crystal; symmetry; system; theory; remark; ionization potential [eV]; observed
Ga3Te2Se; -; nanosheet; GGA-PBE; doubtful; 5.24; -
BaTeS2; P-421m; (100) surface, 7.2 Å film; GGA-PBE; -; 5.44; -
ordered In0.5Ga0.5Se; #164; nanosheet, 1-layer-thick film; HSE06@PBE; doubtful; 6.49; -
ordered AlTe0.5Se0.5; -; neutral V_Se in a sheet, 36 atoms/cell; PBE+D3(BJ); doubtful; 5.24; -
silica (SiO2); -; (110) surface slab, approx. thickness 12 Å, Se instead of the outermost O; PBE0@PBE; -; 7.76; -
scheelite-type lead molybdate(0 0 1) surface; -; 9.0 Å thick; r²SCAN; -; 7.20; -
Hg2SSe; Pmc21; (110) surface, 7.4 Å film; GGA-PBEsol; -; 5.39; -
tungsten disulfide (WS2); #194; nanosheet, number of layers: 5; r²SCAN+rVV10; -; 5.35; WS2 (R3m): ionisation energy = 5.74 eV (film, 1 layer)